Ni6ZrO8 (Fm-3m)
functional: DFT (r2SCAN)
bulk modulus: 190 GPa

BeAl4S7 (C2)
functional: DFT (r2SCAN)
bulk modulus: 51 GPa

SiO2 (silica) (R32)
functional: DFT (r2SCAN)
bulk modulus: 69 GPa
experiment: SiO2 (amorphous, fused quartz): bulk modulus = 36.5 GPa

PdBi (Cmcm)
functional: r2SCAN+rVV10
bulk modulus: 107 GPa

TlNbO2Cl2 (Amm2)
functional: r2SCAN+rVV10
bulk modulus: 59 GPa

zinc-blende BeSe (F-43m)
functional: DFT (r2SCAN)
bulk modulus: 80 GPa
experiment: bulk modulus = 92.2 GPa

Mg5SeS4 (I4/mmm)
functional: DFT (r2SCAN)
bulk modulus: 76 GPa

HoScPd (Pnma)
functional: DFT (r2SCAN)
bulk modulus: 78 GPa

RhSnSbO6 (Pc)
functional: DFT (r2SCAN)
bulk modulus: 209 GPa

Tc3N (P-6m2)
functional: DFT (r2SCAN)
bulk modulus: 349 GPa

SnSe (tin monoselenide) (P6_3/mmc)
functional: r2SCAN+rVV10
bulk modulus: 50 GPa
experiment: SnSe (alpha-SnSe, GeS type, orthorhombic Pnma): bulk modulus = 31.1 GPa (synchrotron powder XRD in DAC)

YCu2O4 (I4_1/a)
functional: r2SCAN+U
bulk modulus: 174 GPa

LiCuO2 (Fd-3m)
functional: r2SCAN+U+rVV10
bulk modulus: 143 GPa

Cu3In3Se2S4 (P-4m2)
functional: DFT (r2SCAN)
bulk modulus: 70 GPa

Na2LiTaNb2O6 (Cmcm)
functional: DFT (r2SCAN)
bulk modulus: 166 GPa

MgMo2N3 (P6_3/mmc)
functional: DFT (r2SCAN)
bulk modulus: 286 GPa

Dy2Cu2Ge3 (Cmcm)
functional: DFT (r2SCAN)
bulk modulus: 104 GPa

scheelite-type lutetium orthovanadate (I4_1/a)
functional: r2SCAN+U
bulk modulus: 166 GPa
experiment: LuVO4 (I41/amd): bulk modulus = 147 GPa (powder, high-pressure X-ray diffraction in methanol-ethanol)

BiMnGaO5 (Pbam)
functional: r2SCAN+U
bulk modulus: 145 GPa

C12H11BNF3 (P1)
functional: r2SCAN+D4
bulk modulus: 9 GPa

Co3BO6 (Pnma)
functional: DFT (r2SCAN)
bulk modulus: 232 GPa

NaBa2CoN2 (P42/mnm)
functional: DFT (r2SCAN)
bulk modulus: 54 GPa

Y2W3O12 (yttrium tungstate) (P2_1/c)
functional: DFT (r2SCAN)
bulk modulus: 69 GPa

ZnGaON (Pmc2_1)
functional: DFT (r2SCAN)
bulk modulus: 160 GPa